Cd5S2Se2Te (I-4m2)
functional: GGA-PBEsol
volume: 28.0 Å3/atom

tetragonal scandium cadmium indium carbide ScCdInC2 (P-4m2, No. 115)
functional: GGA-PBE
volume: 17.3 Å3/atom

monoclinic calcium hafnium tin oxide Ca2HfSnO6 (P21/c, No. 14)
functional: LDA
volume: 12.1 Å3/atom

cubic cesium cadmium triiodide (Pm-3m, No. 221)
functional: r²SCAN
volume: 42.8 Å3/atom

Ca6N2SbAs (Fm-3m)
functional: GGA-PBE
volume: 22.4 Å3/atom

cubic cesium rubidium platinum iodide CsRbPtI6 (F-43m, No. 216)
functional: SevenNet-0+D3(BJ) (machine-learned potential)
volume: 39.2 Å3/atom

W4Se7S (R3m)
functional: PBE+D3(BJ)
volume: 19.6 Å3/atom

orthorhombic ordered BaSi1.5Ge0.5 (Imm2, No. 44)
functional: GGA-PBEsol
volume: 25.4 Å3/atom

β′-AgZn
functional: AM05
volume: 15.0 Å3/atom
measured: volume 15.72 Å³/atom (diffraction)

cubic barium tin oxide
functional: SevenNet-l3i5 (machine-learned potential)
volume: 14.7 Å3/atom
measured: volume 13.87 Å³/atom (diffraction)

monoclinic titanium aluminum silicide Ti4Al3Si5 (Cm, No. 8)
functional: MACE-MPA-0 (machine-learned potential)
volume: 14.8 Å3/atom

cubic Al3Co intermetallic (Pm-3m, No. 221)
functional: MEAM (force field)
volume: 13.8 Å3/atom